Simulation summary

When the (010) face of monoclinic NaOH (film 5.1 angstroms in thickness) is calculated with PBE+D3, the calculated band-gap energy is 2.69 eV.

We ran PBE+D3(BJ) on a sheet of CdCl2 in P-4m2 (1 layer) and found that its calculated band-gap energy is 3.68 eV. Experiment gives bulk CdCl2 (R-3m) a band gap of 6.4 eV (single crystal, near-normal-incidence reflectance).

When MoW3S4Te4 in No. 6 is calculated with HSE06@PBE, the calculated band-gap energy is 0.91 eV.

When the (001) face of NbLuO4 in No. 13 (film 7.8 angstroms in thickness) is calculated with HSE06@PBE, the calculated band-gap energy is 5.56 eV.